Formula & Space group & System & Theory & Remark & Result & lab value \\
\hline
monoclinic Y5LaAs6 & C2/m & - & PBEsol & - & compression modulus 80 GPa & - \\
orthorhombic Gd2S3 & Pnma & - & r²SCAN & doubtful: it includes the strain energy of another functional's geometry & ΔHf -2.3 eV/atom & - \\
orthorhombic SnTi3(010) surface & - & thickness t = 15.6 Å & HSEsol & doubtful: it includes the strain energy of another functional's geometry & surface energy 1.9 J/m² & - \\
Y2ScRh3 & P4/mmm & - & WC & - & theoretical band-gap energy 0.0 eV & - \\
tetragonal K2RbH2F(001) surface & I4/mmm & thickness t = 8.4 Å & r²SCAN & - & conduction band minimum below the vacuum level 0.5 eV & - \\
monoclinic Cu2Ag5 & C2/m & - & PET-OMAD-S (machine-learned potential) & - & compression modulus 121 GPa & - \\
AgTeSe4 & P2/c & (110) surface, 4.0 Å film & HSE06 & doubtful: it includes the strain energy of another functional's geometry & surface energy 0.0 J/m² & - \\
triclinic GaSe2 & P-1 & two-dimensional (2D) nanosheet, 1-layer & TPSS & - & ionization energy 4.7 eV & - \\
tetragonal MoV8(101) surface & I4/mmm & thickness t = 5.6 Å & N12 & - & WF 3.5 eV & - \\
Sc2Ni2Si & C2/c & (010) surface, 5.0 Å film & r²SCAN & - & surface energy 1.8 J/m² & - \\
cubic RhTlFr2F6 & Fm-3m & - & PET-MAD-S 1.6 (machine-learned potential) & - & polycrystalline shear modulus in the Voigt-Reuss-Hill approximation 18.87 GPa; Young's modulus (Voigt–Reuss–Hill average) 49.00 GPa; elastic modulus C11 87.79 GPa; elastic modulus C12 16.79 GPa; elastic modulus C44 12.01 GPa; Poisson's ratio from the Hill-averaged bulk and shear moduli 0.298 & - \\
tetragonal RhScLaSi2 & I-4m2 & - & AM05 & - & density of states within about 0.4 eV of the Fermi energy 0.439 states/eV per atom & - \\
ε-InSe & - & Cr atom occupying a Se lattice site (site 1 of 2), on 1 of 16 sublattice sites & HSE06 & doubtful: the moment doesn't fit the electron count, so bands are partly filled on this k-mesh & theoretical widest band gap in the vicinity of the Fermi level 0.405 eV; theoretical HOMO-LUMO energy gap ΔEHL 0.000 eV; total spin moment ms of the cell 4.5 μB; largest atomic spin magnetic moment 4.097 μB & undoped InSe (P-6m2): band gap 1.31 eV (4 K, near-band-edge photoluminescence peak) \\
hexagonal Cu2Pt3Ba & P6/mmm & Rb atom occupying a Ba lattice site, on 1 of 6 sublattice sites & PET-OMAD-S (machine-learned potential) & - & substitution energy 2.4 eV & - \\
hexagonal Ti5Zr(10-10) surface & P-62m & thickness t = 13.3 Å & PBEsol & - & density of states within about 0.2 eV of the Fermi energy 1.415 states/eV per atom & - \\
Zr3Nb2Sn3 & P63/mcm & Cd substituting for Sn, 1 in 12 & mBEEF & doubtful: it includes the strain energy of another functional's geometry & substitution energy 1.4 eV & - \\
tetragonal BiSc2La2Sb & I4mm & - & SevenNet-0 (machine-learned potential) & - & softest optical mode frequency at q = 0 (negative if unstable) 44.01 cm⁻¹ & - \\
Sc4RhInGa2 & R-3m & (10-10) surface, 4.1 Å film & r²SCAN & - & mean nearest-neighbor separation 2.717 angstrom; distance between the top and bottom atomic planes of the slab 3.523 angstrom; shortest interatomic distance 2.381 angstrom & - \\
hexagonal InCuCa(10-10) surface & P-62m & thickness t = 6.4 Å & r²SCAN & - & mean nearest-neighbor separation 2.768 angstrom; distance between the top and bottom atomic planes of the slab 5.031 angstrom; shortest interatomic distance 2.672 angstrom & - \\
rhombohedral SnZnO3 & R3m & two-dimensional (2D) nanosheet, 1-layer & HSE06+D3(BJ) & doubtful & conduction band minimum below the vacuum level 5.9 eV & - \\
tetragonal CoFeMn2(100) surface & I-4m2 & thickness t = 6.9 Å & r²SCAN & doubtful & WF 4.6 eV & - \\
monoclinic SnBi2FeO6(010) surface & P21/c & thickness t = 12.0 Å & r2SCAN+rVV10 & - & total magnetic moment per atom 0.4 μB/atom & - \\
tetragonal Zn4RhZr5 & P4/mmm & - & PET-OMat-S (machine-learned potential) & - & elastic modulus C44 38.92 GPa; Poisson's ratio from the Hill-averaged bulk and shear moduli 0.366; longitudinal wave velocity of the polycrystalline aggregate 4.595 km/s; polycrystalline transverse sound velocity 2.110 km/s; θD^el 267.7 K & - \\
hexagonal SnTi4C2Se & P-6m2 & - & vdW-DF3-opt2 & - & density of states within about 0.2 eV of the Fermi energy 0.458 states/eV per atom & - \\